With LDA, we obtain for Fe2Co (Fmmm) (+1.5% biaxial strain in the (010) plane) a N(E) within ~0.2 eV of EF of 1.052 states/eV per atom, a mean magnitude of the group velocity on the Fermi surface of 3.079 10⁵ m/s, a spin polarization near the Fermi level of -27.76 % and a largest on-site spin moment of 2.374 Bohr magnetons.
Calculations on TaNbCN (R3m) with LDA yield a N(E) within ~0.2 eV of EF of 0.302 states/eV per atom and a mean magnitude of the group velocity on the Fermi surface of 7.881 10⁵ m/s.
Calculations on LiFeHf2O6 (Amm2) with CHGNet 0.3.0 (machine-learned potential) (remark: not the ground state; without LO-TO splitting) yield a maximum zone-center phonon frequency (no LO-TO splitting) of 841 1/cm.
With PET-OMat-S (machine-learned potential), we obtain for Pd3Ni5Si8 (Cm) (-1.5% uniaxial strain along [001]) a V/N of 13.2 Å³/atom.
Calculations on Hf3Co3GeSi2 (P-6) with MACE-MPA-0 (machine-learned potential) (remark: without LO-TO splitting) yield a maximum zone-center phonon frequency (no LO-TO splitting) of 389 1/cm.
With optB88-vdW, we obtain for NbPt2Te6 (C2/m) (remark: doubtful: the average over energy may be far from the value at the Fermi level itself, and can even change the other way) a N(E) within ~0.2 eV of EF of 0.579 states/eV per atom.
Calculations on YInN2 (P4/nmm) with GGA-PBE (remark: doubtful) yield an orientationally averaged electronic relative permittivity εr,∞ of 10.18 and an orientationally averaged refractive index in the long-wavelength limit of 3.191.
Calculations on an ultrathin sheet of hafnium(IV) oxide (HfO2) with HSE06@PBE yield a calculated min. direct gap of 6.943 eV.
Calculations on HfVP2 (Imm2) with MACE-MPA-0 (machine-learned potential) yield a bulk modulus K of 151 GPa.
With GGA-PBEsol, we obtain for LiCuF2 (P4/mmm) (remark: doubtful: it relaxed to a cell whose proportions differ from the given one's by over 8%) a N(E) within ~0.2 eV of EF of 0.187 states/eV per atom and a mean magnitude of the group velocity on the Fermi surface of 1.978 10⁵ m/s.
Calculations on chalcopyrite NaPN2 (I-42d) (-1.6% biaxial strain in the (001) plane) with GLLB-SC (remark: doubtful) yield an orientationally averaged effective hole mass (harmonic average) of 2.572 mₑ.
With MACE-MPA-0 (machine-learned potential), we obtain for PtPdSi2 (Pmn21) (-1% uniaxial strain along [100]) a total energy per atom referenced to zero strain of 0.457 meV atom⁻¹ and a uniaxial stress (+ tensile, − compressive) of -0.971 GPa.
With r²SCAN, we obtain for dicopper sulfide (Cu2S) (Pn-3m) (-3% biaxial strain in the (001) plane) a density of 4.496 g cm⁻³, an avg. NN distance rNN of 2.125 Å, a smallest first-neighbour distance of sulfur of 2.125 Å, a maximum first-shell S–neighbour separation r_max of 2.125 Å and a lattice strain Δd/d0 of the (001) planes of 5.648 %. Experimentally, unstrained Cu2S (rhombic, P21/c) has a density of 5.6 g/cm³ (288 to 298 K).
Calculations on GeBiSb3Te7 (P3m1) with LDA yield a V/N of 30.3 Å³/atom.
Calculations on ZrIr3B2 (P6/mmm) with GGA-PBE yield a formation energy from the elements of -0.58 eV/atom.
Calculations on W3MoS2Se6 (P3m1) with r2SCAN+rVV10 yield an orientationally averaged effective hole mass (harmonic average) of 0.936 mₑ.
With GGA-PBEsol, we obtain for TiSiC2 (P3m1) (-2.4% uniaxial strain along [11-20], other dimensions held) an average electron effective mass of 0.94 mₑ.
With GGA-PBEsol, we obtain for ScZnInO4 (R3m) (remark: without LO-TO splitting) a maximum zone-center phonon frequency (no LO-TO splitting) of 626 1/cm.
With vdW-DF2, we obtain for chalcopyrite silver gallium disulfide (I-42d) a V/N of 24.5 Å³/atom. Experimentally, AgGaS2 (I-42d) has a volume of 21.15 Å³/atom (diffraction).
With GGA-PBE, we obtain for Ge5Si3 (R3m) (+2.25% uniaxial strain along [0001]) a calculated band gap of 0.38 eV.
Calculations on NiSc (Pm-3m) (-3% biaxial strain in the (001) plane) with GGA-PBEsol (remark: doubtful) yield a total energy per atom referenced to zero strain of 18.84 meV atom⁻¹.
Calculations on Pt3Cd3Ga2 (Pm) with GGA-PBE yield an average first-shell bond length around the Cd site of 2.923 Å.
Calculations on Nd2V2O7 (Fd-3m) (+1.5% biaxial strain in the (001) plane) with PET-OMat-S (machine-learned potential) yield a total energy per atom referenced to zero strain of 5.273 meV atom⁻¹ and a mean in-plane normal stress in the tension-positive convention of 4.418 GPa.
Calculations on cubic rhenium(VI) oxide (Pm-3m) (started as R-3c) with r²SCAN yield a formation energy from the elements of -1.76 eV/atom. As measured, it has a formation enthalpy of -605 kJ/mol, or -1.568 eV/atom (298 K).